{"compound": "MgCu4In", "space_group": "F-43m", "system": "Al substituting for In, 1 in 4", "method": "DFT-HSE06", "density of states within about 0.4 eV of the Fermi level [states/eV per atom]": 0.340}
{"compound": "ordered Hf0.75Zr0.25O2", "space_group": "#38", "system": "neutral V(O) defect (site 1 of 6), periodic cell with 24 atoms", "method": "GW (G₀W₀@PBEsol)", "calculated widest gap near the Fermi level [eV]": 2.769, "calculated gap between filled and empty levels [eV]": 2.416}
{"compound": "CoNiAl6", "space_group": "P-6m2", "system": "Pt substituting for Ni, 1 in 4", "method": "DFT (LDA)", "density of states within about 0.4 eV of the Fermi level [states/eV per atom]": 0.356}
{"compound": "Ti3Ga", "space_group": "#221", "system": "(111) slab, t_film = 9.2 Å", "method": "DFT-r2SCAN", "surface energy [J/m2]": 2.00}
{"compound": "CrRu3", "space_group": "#194", "system": "(0001) slab, t_film = 8.4 Å", "method": "WC", "calculated band gap [eV]": 0.00}
{"compound": "MgTaPd6", "space_group": "#123", "system": "neutral V(Pd) defect (next to 4 Mg and 8 Pd), periodic cell with 32 atoms", "method": "DFT-r2SCAN", "mean outward shift of the defect site's first shell of neighbours [Å]": -0.014, "largest shift of a host atom [Å]": 0.036}
{"compound": "Pd4Al", "space_group": "#198", "system": "Ni(Pd) defect (site 1 of 2), 3.12% Ni doping", "method": "DFT-PBEsol", "density of states within about 0.4 eV of the Fermi level [states/eV per atom]": 0.735}
{"compound": "nickel diantimonide", "space_group": "#205", "expt.": "NiSb2 (Pnnm): volume = 19.00 Å³/atom (diffraction)", "method": "DFT-PBEsol", "volume [Å³/atom]": 20.0}